r2SCAN+rVV10 run on AgAlSe2 (No. 115), Zn substitutional on Ag (ZnAg), site fraction 1/8 finished: ΔE_sub = 0.68 eV
HISS run on AgBS2(100) (No. 4), t_film = 13.0 Å finished: computed E_g^dir = 2.789 eV
N12 run on Cu2C3S3 (P-1), Ir substituting for Cu (site 1 of 3), 1 in 8 finished: average DOS within approximately ±0.4 eV of the Fermi level = 0.239 states/eV per atom
r2SCAN+SOC run on Ag2Al (No. 8), neutral Al-site vacancy (VAl) (site 1 of 2), 36-atom cell, Al-rich growth conditions (remark: doubtful: it includes the strain energy of another functional's geometry) finished: E_form = 0.85 eV
DFT (r2SCAN) run on Ta2MoCo (No. 123) finished: a-axis lattice constant = 3.176 Å, lattice constant c = 6.115 Å, density = 13.91 g/cm³, average nearest-neighbor distance = 2.706 Å, shortest interatomic contact = 2.694 Å
hybrid DFT (HSE06) run on Mg7CuO8 (P4/mmm), neutral Mg vacancy (site 2 of 4), 64-atom cell finished: average DOS within approximately ±0.4 eV of the Fermi level = 0.107 states/eV per atom
DFT (r2SCAN) run on Mg3Y3PtGa2 (No. 157), neutral Y antisite on the Mg site (YMg), 27 atoms per supercell, pure elements as reference finished: E_form = 0.21 eV
DFT (r2SCAN) run on BaYPd2Ga2 (P-3m1), (11-20) surface, 9.0 Å film finished: average DOS within approximately ±0.2 eV of the Fermi level = 0.744 states/eV per atom
SCAN+rVV10 run on A15 Ta3Au (Pm-3n), Hf substituting for Ta, 1 in 24 (remark: doubtful: it includes the strain energy of another functional's geometry) finished: ΔE_sub = -0.50 eV
DFT (r2SCAN) run on BaPt2CuAu2 (No. 66) finished: transverse wave speed c_T in a polycrystalline solid = 1.724 km/s, Debye temperature (elastic) = 212.7 K
DFT (r2SCAN) run on Mo6NiRh (No. 200) finished: transverse wave speed c_T in a polycrystalline solid = 3.143 km/s, Debye temperature (elastic) = 427.0 K
DFT-PBEsol run on Hf3BSe3 (P21/m), neutral Se vacancy (5-fold site), 28-atom cell finished: average DOS within approximately ±0.4 eV of the Fermi level = 0.329 states/eV per atom
r2SCAN+SOC run on LaYRh2Ge4 (No. 12), Si substitutional on Ge (SiGe) (site 2 of 3), site fraction 1/16 finished: average DOS within approximately ±0.4 eV of the Fermi level = 0.399 states/eV per atom
DFT (r2SCAN) run on SnSTe (No. 5), neutral Sn antisite on the Te site (SnTe) (site 2 of 2), 24 atoms per supercell, pure elements as reference finished: E_form = 0.10 eV
PET-MAD-S 1.6 (machine-learned potential) run on Cu4Al3 (R3) finished: bulk modulus B_0 = 115 GPa
PET-OMat-S (machine-learned potential) run on IrCu3(100) (No. 129), t_film = 8.0 Å finished: surface formation energy = 1.93 J m⁻²
GAM run on D019 Fe3Ga finished: net magnetization = 1.81 μ_B/atom
hybrid DFT (HSE06) run on HfPtAl (P-62m) finished: computed VBM–CBM gap = 0.00 eV
SevenNet-l3i5 (machine-learned potential) run on PdNi4(110) (No. 87), t_film = 4.0 Å finished: surface formation energy = 2.35 J m⁻²
DFT (r2SCAN) run on BaNb5O8 (No. 83), neutral Nb-site vacancy (VNb) (4-fold site), 28 atoms per supercell, pure elements as reference finished: E_form = 4.29 eV
hybrid DFT (HSE06) run on Mn3B2O6 (No. 58), N substitutional on O (NO) (site 2 of 2), site fraction 1/24 (remark: not the ground state) finished: computed largest spacing between adjacent energy levels near the Fermi level = 1.941 eV, computed energy separation between the highest filled and lowest empty states = 1.941 eV, total spin moment per cell = 59 μ_B, max. atomic spin moment m_s = 4.462 μ_B
DFT (LDA) run on CdIn4Sb4S(11-20) (No. 160), t_film = 9.1 Å finished: computed E_g^dir = 0.851 eV
hybrid DFT (HSE06) run on Ag2CdSiS3Se (Cm), (010) surface, 3.9 Å film finished: E_vac − E_CBM = 3.27 eV
PET-OMat-S (machine-learned potential) run on SmNi2Si2 (I4/mmm) finished: cell volume per atom = 15.4 Å³/atom [experimental value: volume 15.30 Å³/atom (diffraction)]